Calculated properties

Formula & Space group & System & Theory & Remark & Calculated band gap [eV] & experiment \\
\hline
LiAgF2 & P63/mmc & - & GW (G0W0@HSE06) & - & 4.77 & - \\
KLi2Sb & R3m & - & MVS & - & 1.23 & - \\
rhombohedral ordered Sn$_{0.375}$Si$_{0.625}$ & R3m & - & MS1 & - & 0.57 & - \\
monoclinic ordered Ca$_{2}$Sn$_{0.5}$Ge$_{0.5}$P$_{2}$ & Cm & - & HSE06 hybrid DFT & - & 0.69 & - \\
rhombohedral ordered CdS$_{0.75}$Se$_{0.125}$Te$_{0.125}$ & R3m & - & r²SCAN50 & - & 2.81 & - \\
orthorhombic TaGe & Cmcm & using the HfGe cell parameters & r2SCAN meta-GGA & - & 0.00 & - \\
CuAgHgSiTe4 & I-4 & - & PBEsol+SOC & - & 0.00 & - \\
Cs2Li3At5 & C2/m & +1.2% biaxial strain in the (100) plane & HISS+SOC & - & 3.10 & - \\
Ta6TiVCo4 & Amm2 & - & r2SCAN meta-GGA & - & 0.00 & - \\
rhombohedral SnB & R3m & - & HISS & - & 0.00 & - \\
monoclinic ordered Mg$_{0.25}$Cd$_{0.25}$Zn$_{0.5}$S & Cm & biaxial ε$_{∥}$ = +1.6%, (001) plane & TM & - & 2.03 & - \\
cubic PdCuZn$_{2}$ & Fm-3m & using the PdCuAl$_{2}$ cell parameters & HISS & - & 0.00 & - \\
HgBi2F8 & C2/m & - & HSE06 hybrid DFT & - & 4.78 & - \\
tetragonal K$_{2}$Ca$_{2}$SbBi & P4mm & - & r2SCAN meta-GGA & - & 1.73 & - \\
orthorhombic platinum silicide & Pnma & under uniaxial strain of +2% in the [001] direction & r2SCAN meta-GGA & - & 0.00 & unstrained PtSi (B31, Pnma): band gap 0 eV (a metal, no gap) \\
cubic Ba$_{2}$LaBiO$_{6}$ & Fm-3m & - & HSE06 hybrid DFT & - & 3.93 & Ba2LaBiO6 (C2/m): band gap 1.6 eV (optical absorption) \\
tetragonal Al$_{4}$NiZn$_{3}$ & P4/mmm & - & PBEsol+DMFT & - & 0.00 & - \\
monoclinic LiHBrI & Pm & - & DD-RSH-CAM & - & 5.88 & - \\
W3MoC4 & Pmm2 & - & HSE06 hybrid DFT & - & 0.00 & - \\
trigonal In$_{3}$BN$_{3}$P & P3m1 & biaxial ε$_{∥}$ = -2%, (11-20) plane & HSE06 hybrid DFT & - & 0.26 & - \\
orthorhombic ZnRuGa & Cmcm & - & HSEsol & - & 0.00 & - \\
BiInSb2Se6 & R3m & - & DFT-LDA & doubtful: the gap is so narrow that the bands may be crossed or inverted & 0.14 & - \\
tetragonal zirconium germanate & I4$_{1}$/amd & biaxial ε$_{∥}$ = +0.5%, (001) plane & DD-r²SCANH & - & 7.39 & - \\
NbRu6Si4W & I4/mmm & +1% uniaxial deformation along [001] & HSE06 hybrid DFT & - & 0.00 & - \\
La3CuSnSe7 & P63 & +1.2% biaxial strain in the (0001) plane & HISS & - & 2.65 & - \\
rhombohedral ordered Mg$_{0.25}$Cd$_{0.5}$Zn$_{0.25}$Se & R3m & using the MgCd$_{2}$ZnS$_{4}$ cell parameters & M06-2X & - & 4.91 & - \\
rhombohedral Au$_{2}$Pd$_{2}$SnSb & R3m & using the Au$_{2}$In$_{2}$SnSb cell parameters & r²SCAN+SOC & - & 0.00 & - \\
orthorhombic tin monotelluride & Cmcm & - & SCAN+rVV10 & - & 0.00 & SnTe (rock salt): band gap 0.18 eV (300 K, direct) \\
33R-silicon carbide & - & biaxial ε$_{∥}$ = +1%, (11-20) plane & DD-r²SCANH & - & 3.05 & unstrained SiC (33R, R3m): band gap 3.0 eV \\
cubic Rh$_{3}$Co & Pm-3m & - & HSE06 hybrid DFT & - & 0.00 & - \\
rhombohedral Ga$_{2}$AlBP$_{4}$ & R3m & using the Ga$_{2}$AlBAs$_{4}$ cell parameters & r²SCAN+D3(BJ) & - & 0.87 & - \\
orthorhombic ordered W$_{0.125}$Mo$_{0.875}$ & Cmmm & - & DFT (PBEsol) & - & 0.00 & - \\